| Crystal | Space group | Case | Theory | Remark | Result | experimental value |
|---|---|---|---|---|---|---|
| tetragonal B₂FeRuSr | I4̄m2 | - | r2SCAN | - | electronic density of states near the Fermi level (within about 0.2 eV) 0.225 states/eV per atom; spin polarization P close to the Fermi level -60.12 %; largest single-site spin moment (m_max) 1.944 Bohr magnetons | - |
| Cu2Ga2O5 | R3m | - | PBEsol | - | electronic density of states near the Fermi level (within about 0.2 eV) 0.667 states/eV per atom; spin polarization P close to the Fermi level -50.99 %; largest single-site spin moment (m_max) 0.584 Bohr magnetons | - |
| NbBTe | R-3m | - | HSE06+D3(BJ) | - | mean atomic volume 15.6 A^3/atom | - |
| orthorhombic CN₄Si₂ | Aea2 | - | PBEsol | - | lowest optical phonon frequency at Γ (imaginary shown as negative) 94.53 cm-1; average ε∞ 3.567; long-wavelength refractive index n∞ averaged over polarisation directions 1.889 | - |
| trigonal C₂Sn₂Ta₃Ti | P3m1 | - | r2SCAN | - | density 11.42 g cm⁻³; average nearest-neighbor distance ⟨dNN⟩ 2.370 Å; lattice constant a 3.237 Å; cell length c 13.66 Å; avg. NN distance at the Ta site (3 neighbors) 2.188 Å | - |
| trigonal S₂Se₂SnW | P3̄m1 | - | BEEF-vdW | - | formation enthalpy -0.29 eV atom⁻¹ | - |
| B19 IrW | - | - | r2SCAN | - | mean atomic volume 14.9 A^3/atom | volume 14.78 Å³/atom (diffraction) |
| monoclinic As₂CdP₂PbSr₄ | Pm | - | HSE06 | - | computed band gap 1.23 eV | - |
| orthorhombic N₅Nb₃ | Cmcm | - | HSE06 | - | mean atomic volume 12.7 A^3/atom | - |
| hexagonal Al₂PtSc₆ | P6̄2m | - | PET-OMAD-S (machine-learned potential) | - | bulk modulus 67 GPa | - |
| La2Co2PbSi | P4mm | - | LDA | doubtful: it includes the strain energy of another functional's geometry | formation enthalpy -0.37 eV atom⁻¹ | - |
| trigonal Li₂NaO₉Ta₃ | P3̄m1 | - | HSE06 | - | computed smallest direct gap 3.922 eV | - |
| trigonal HfS₆W₂ | P3̄1m | - | optPBE-vdW | - | lowest optical phonon frequency at Γ (imaginary shown as negative) -81.64 cm-1 | - |
| orthorhombic KSe (dipotassium diselenide) | Immm | - | LDA | - | computed band gap 0.77 eV | - |
| tetragonal Ba₂N₄TiZr | P4mm | +2.4% isotropic strain within the (001) plane | HSE06 | - | lowest optical phonon frequency at Γ (imaginary shown as negative) 77.07 cm-1 | - |
| frankdicksonite (barium difluoride) | - | -3% isotropic strain within the (001) plane | PBEsol | - | computed band gap 6.87 eV | unstrained BaF2 (fluorite, Fm-3m): band gap 10.59 eV (low temperature) |
| CaSnP2O8 | C2/m | - | HSE06+BSE | - | exciton binding energy (lowest direct state) 1.092 eV; index of refraction at 589 nm (excitons included) 1.694 | - |
| Pt8NiAu | P4/m | - | HSE06 | doubtful | bulk modulus 237 GPa | - |
| hexagonal Ga₂PtRuTi₂ | P6̄m2 | - | r2SCAN+SOC | - | electronic density of states near the Fermi level (within about 0.2 eV) 0.550 states/eV per atom | - |
| Se5S3 | P1 | at 2 GPa | r2SCAN+D3(BJ) | without LO-TO splitting | highest-frequency Γ mode without LO–TO splitting 421 cm-1 | - |
| trigonal Hf₃S₈Zr | P3̄m1 | - | rVV10 | - | mean atomic volume 22.8 A^3/atom | - |
| tetragonal InLa₂Sn | P4/mmm | using the La₂InGa cell parameters | r2SCAN | without LO-TO splitting | highest-frequency Γ mode without LO–TO splitting 125 cm-1 | - |
| tetragonal CdNiOS | P4/nmm | - | WC | doubtful: it includes the strain energy of another functional's geometry | formation enthalpy -0.51 eV atom⁻¹ | - |
| cubic CaSc₂O₄ (calcium scandium oxide) | Fd3̄m | - | MS1 | - | formation enthalpy -3.55 eV atom⁻¹ | - |